1. SnPtS₂Se₂ in C2/m: PBE+D3(BJ) (remark: without LO-TO splitting) highest phonon wavenumber at q = 0 (without LO–TO splitting) 316 cm^-1
2. Hf₂TiC₃ in P-3m1: PET-MAD-S 1.6 (machine-learned potential) (remark: without LO-TO splitting) highest phonon wavenumber at q = 0 (without LO–TO splitting) 681 cm^-1
3. Cd₂HgS₂Te in P3m1: PET-OMAD-S (machine-learned potential) (remark: without LO-TO splitting) highest phonon wavenumber at q = 0 (without LO–TO splitting) 279 cm^-1
4. zinc germanium dinitride in R3m: PBEsol (remark: without LO-TO splitting) highest phonon wavenumber at q = 0 (without LO–TO splitting) 780 cm^-1; vs measured: ZnGeN2 (Pna21): highest zone-centre phonon 785.9 cm⁻¹ (single crystal, polarized micro-Raman)
5. TiTaAl2 in Pmmm: MACE-MPA-0 (machine-learned potential) (remark: without LO-TO splitting) highest phonon wavenumber at q = 0 (without LO–TO splitting) 297 cm^-1
6. ZrSnSe₄ in C2/m: PBE+D3(BJ) (remark: without LO-TO splitting) highest phonon wavenumber at q = 0 (without LO–TO splitting) 244 cm^-1
7. CrTiHfN₃ in I4mm: MACE-MPA-0 (machine-learned potential) (remark: without LO-TO splitting) highest phonon wavenumber at q = 0 (without LO–TO splitting) 523 cm^-1
8. ordered In₀.₂Al₀.₈P₀.₆As₀.₄ in R3m: PET-OMat-S (machine-learned potential) (remark: without LO-TO splitting) highest phonon wavenumber at q = 0 (without LO–TO splitting) 450 cm^-1
9. Cd₂HgF₆ in Immm: PET-MAD-S 1.6 (machine-learned potential) (remark: without LO-TO splitting) highest phonon wavenumber at q = 0 (without LO–TO splitting) 386 cm^-1
10. W₂MoSi₆ in C222: SevenNet-l3i5 (machine-learned potential) (remark: without LO-TO splitting) highest phonon wavenumber at q = 0 (without LO–TO splitting) 350 cm^-1
11. WSi₃C₄ in P3m1: PET-MAD-S 1.6 (machine-learned potential) (remark: without LO-TO splitting) highest phonon wavenumber at q = 0 (without LO–TO splitting) 858 cm^-1
12. NiCuAl in Imm2: PET-OMat-S (machine-learned potential) (remark: without LO-TO splitting) highest phonon wavenumber at q = 0 (without LO–TO splitting) 302 cm^-1
13. Mg2Cl3Br in P-6m2: PET-OMAD-S (machine-learned potential) (remark: without LO-TO splitting) highest phonon wavenumber at q = 0 (without LO–TO splitting) 347 cm^-1
14. Zn3SSeTe in Cm: Stillinger-Weber (force field) (remark: without LO-TO splitting) highest phonon wavenumber at q = 0 (without LO–TO splitting) 428 cm^-1
15. LuTlAsCl in R3m: SevenNet-0+D3(BJ) (machine-learned potential) (remark: without LO-TO splitting) highest phonon wavenumber at q = 0 (without LO–TO splitting) 199 cm^-1
16. RuRhAgAl in F-43m: PBE (remark: without LO-TO splitting) highest phonon wavenumber at q = 0 (without LO–TO splitting) 255 cm^-1
17. In₆Se₅S in Cm: SevenNet-0+D3(BJ) (machine-learned potential) (remark: without LO-TO splitting) highest phonon wavenumber at q = 0 (without LO–TO splitting) 263 cm^-1
18. ZnSiSb2 in R3m: PBEsol (remark: without LO-TO splitting) highest phonon wavenumber at q = 0 (without LO–TO splitting) 359 cm^-1
19. ScVMnCo in P4mm: MACE-MPA-0 (machine-learned potential) (remark: without LO-TO splitting) highest phonon wavenumber at q = 0 (without LO–TO splitting) 241 cm^-1
20. ordered Sn₀.₅Ge₀.₅S₀.₅Te₀.₅ in Cm: PET-MAD-S 1.6 (machine-learned potential) (remark: without LO-TO splitting) highest phonon wavenumber at q = 0 (without LO–TO splitting) 226 cm^-1
21. ordered Ta₀.₅Nb₀.₅N in Imm2: MACE-MPA-0 (machine-learned potential) (remark: without LO-TO splitting) highest phonon wavenumber at q = 0 (without LO–TO splitting) 557 cm^-1
22. ZrSnS₄ in P2/m: PBE+D3(BJ) (remark: without LO-TO splitting) highest phonon wavenumber at q = 0 (without LO–TO splitting) 329 cm^-1
23. CsErSe₄ in P4/nbm: MACE-MPA-0 (machine-learned potential) (remark: not the ground state; without LO-TO splitting) highest phonon wavenumber at q = 0 (without LO–TO splitting) 228 cm^-1
24. LiGaSe2 in I-42d: PBEsol (remark: without LO-TO splitting) highest phonon wavenumber at q = 0 (without LO–TO splitting) 346 cm^-1
25. RuNiAl2 in P4/mmm: SevenNet-0 (machine-learned potential) (remark: without LO-TO splitting) highest phonon wavenumber at q = 0 (without LO–TO splitting) 394 cm^-1
26. TiNbSi₂ in Cmmm: PET-OMAD-S (machine-learned potential) (remark: without LO-TO splitting) highest phonon wavenumber at q = 0 (without LO–TO splitting) 388 cm^-1
27. ordered HgS₀.₂Se₀.₈ in R3m: Stillinger-Weber (force field) (remark: without LO-TO splitting) highest phonon wavenumber at q = 0 (without LO–TO splitting) 335 cm^-1
28. MnFe2 in P-3m1: MACE-MPA-0 (machine-learned potential) (remark: without LO-TO splitting) highest phonon wavenumber at q = 0 (without LO–TO splitting) 213 cm^-1
29. TiIrO₄ in Cmmm: MACE-MPA-0 (machine-learned potential) (remark: without LO-TO splitting) highest phonon wavenumber at q = 0 (without LO–TO splitting) 664 cm^-1
30. NaCuCl₂ in P3m1: r²SCAN+D3(BJ) (remark: without LO-TO splitting) highest phonon wavenumber at q = 0 (without LO–TO splitting) 248 cm^-1
31. Y₂Sc₃N₅ in Immm: PET-MAD-S 1.6 (machine-learned potential) (remark: without LO-TO splitting) highest phonon wavenumber at q = 0 (without LO–TO splitting) 624 cm^-1
32. Al₃PN₂ in Cmc2₁: PBE (remark: without LO-TO splitting) highest phonon wavenumber at q = 0 (without LO–TO splitting) 656 cm^-1